{"compound": "orthorhombic gallium aluminum sulfide GaAlS3", "space_group": "Cmc2_1, orthorhombic", "method": "rSCAN", "computed bandgap [eV]": 2.9}
{"compound": "hexagonal TiSi2C3", "space_group": "P6_3mc, hexagonal", "method": "LDA", "hole effective mass (harmonic mean over directions) [m0]": 0.747}
{"compound": "Mo3S4Se2", "space_group": "P3m1", "method": "PBEsol+SOC", "electronic density of states near the Fermi level (within about 0.2 eV) [states/eV per atom]": 0.440}
{"compound": "CrGe", "space_group": "P213", "system": "+1% biaxial strain in the (001) plane", "method": "rev-vdW-DF2+SOC", "magnetic moment [μB per atom]": 0.5}
{"compound": "triclinic Rb2AsPS4", "space_group": "P1, triclinic", "method": "PBEsol", "Hill-averaged shear modulus GH [GPa]": 5.48, "Hill Young's modulus EH [GPa]": 14.33, "maximum zone-centre phonon frequency ω_max of the modelled cell [1/cm]": 538.1, "ΔH_mix relative to RbAsS2 (Cc) and RbPS2 (Cc) [meV atom⁻¹]": -1.955, "Hill-averaged Poisson ratio": 0.308, "isotropic aggregate VP [km/s]": 2.681}
{"compound": "tetragonal Ta2W2Cu intermetallic", "space_group": "I4/mmm, tetragonal", "method": "PET-OMat-S (machine-learned potential)", "elastic constant C44 [GPa]": 87.38, "Hill-averaged Poisson ratio": 0.355, "isotropic aggregate VP [km/s]": 4.428, "polycrystalline transverse sound velocity [km/s]": 2.097, "Debye temperature ΘD from the average sound velocity [K]": 277.6}
{"compound": "rhombohedral Sr2PdZn intermetallic", "space_group": "R3m, rhombohedral", "method": "PET-OMat-S (machine-learned potential)", "wavenumber of the lowest-lying optical phonon at the Brillouin zone centre (negative if imaginary) [1/cm]": 67.34}
{"compound": "wurtzite MgSe", "space_group": "P63mc", "system": "+2% biaxial strain in the (0001) plane", "lab value": "unstrained MgSe (phase not stated): refractive index 2.44 (at 589 nm); unstrained MgSe (rock salt, Fm-3m): electronic permittivity 5.9", "method": "PBEsol", "wavenumber of the lowest-lying optical phonon at the Brillouin zone centre (negative if imaginary) [1/cm]": 58.23, "average high-frequency dielectric constant": 4.778, "n_avg (long-wavelength limit, mean over directions)": 2.186, "birefringence n∥ − n⊥ relative to the optic axis": 0.038}
{"compound": "orthorhombic BaScAgS2Te", "space_group": "Cmcm, orthorhombic", "method": "r2SCAN", "average volume per atom [Å^3/atom]": 27}
{"compound": "orthorhombic Ta5V intermetallic", "space_group": "Cmmm, orthorhombic", "system": "+2.25% (010) biaxial strain, out-of-plane dimension fixed", "method": "r2SCAN", "wavenumber of the lowest-lying optical phonon at the Brillouin zone centre (negative if imaginary) [1/cm]": 74.50}
{"compound": "rhombohedral ordered Cd0.75Hg0.25S0.5Te0.5", "space_group": "R3m, rhombohedral", "method": "PBEsol+D3(BJ)", "average volume per atom [Å^3/atom]": 28}
{"compound": "Pt2NiAl3", "space_group": "R3m", "method": "BLYP", "remark": "doubtful: it includes the strain energy of another functional's geometry", "formation energy from the elements [eV/atom]": -0.8}
{"compound": "trigonal gold titanium fluoride Au2TiF6", "space_group": "P-31m, trigonal", "system": "with the lattice vectors of Ag2TiF6", "method": "HSE06", "computed lowest direct band-gap energy E_dir [eV]": 2.510}
{"compound": "Mg3Sb2", "space_group": "P-3m1", "system": "+0.5% uniaxial strain along [0001]", "lab value": "unstrained Mg3Sb2 (P-3m1): thermal conductivity 2.08 W/(m K) (295 K), thermal conductivity 1.55 W/(m K) (single crystal, in the basal plane, steady state below 300 K)", "method": "PBEsol", "wavenumber of the lowest-lying optical phonon at the Brillouin zone centre (negative if imaginary) [1/cm]": 74.96, "mean κ_lat (T = 300 K) [W m-1 K-1]": 1.688, "phonon thermal conductivity κph in the plane normal to c at 300 K [W m-1 K-1]": 1.566, "mean κ_lat of the monoisotopic crystal at T = 300 K [W m-1 K-1]": 1.697}
{"compound": "LiClF4", "space_group": "I-4", "method": "PBEsol", "maximum zone-centre phonon frequency ω_max of the modelled cell [1/cm]": 595.2}
{"compound": "orthorhombic ordered YSc0.5In0.5N2", "space_group": "Cmmm, orthorhombic", "system": "-3% axial strain in the [010] direction", "method": "PBEsol", "remark": "doubtful: two programs disagree under PBEsol", "wavenumber of the lowest-lying optical phonon at the Brillouin zone centre (negative if imaginary) [1/cm]": 37.42}
{"compound": "hexagonal Co6ZnGaSn4 intermetallic", "space_group": "P6/mmm, hexagonal", "method": "GAM", "magnetic moment [μB per atom]": 0.6}
{"compound": "rhombohedral scandium gold oxide ScAuO2", "space_group": "R-3m, rhombohedral", "system": "+2% (0001) biaxial strain", "method": "PBEsol", "average volume per atom [Å^3/atom]": 14}
{"compound": "triclinic potassium tin selenide K2SnSe3", "space_group": "P-1, triclinic", "system": "-0.5% (001) biaxial strain", "method": "PET-OMAD-S (machine-learned potential)", "ΔE vs. the undeformed cell [meV atom⁻¹]": 0.114, "average in-plane normal stress (+ tensile, − compressive) [GPa]": -0.106}
{"compound": "trigonal cesium cadmium bismuth bromide CsCdBiBr6", "space_group": "P312, trigonal", "method": "LDA", "formation energy from the elements [eV/atom]": -1.3}
{"compound": "ZrCuIn", "space_group": "P63mc", "method": "HSEsol", "average volume per atom [Å^3/atom]": 18}
{"compound": "cubic VFeCoZn intermetallic", "space_group": "F-43m, cubic", "method": "PBEsol+SOC", "electronic density of states near the Fermi level (within about 0.2 eV) [states/eV per atom]": 0.303}
{"compound": "orthorhombic MgRhZn intermetallic", "space_group": "Imma, orthorhombic", "method": "PBEsol", "remark": "without LO-TO splitting", "maximum zone-center phonon frequency (no LO-TO splitting) [1/cm]": 331}
{"compound": "monoclinic sodium gallium arsenide NaGaAs", "space_group": "C2/m, monoclinic", "method": "HSE06", "computed bandgap [eV]": 0.6}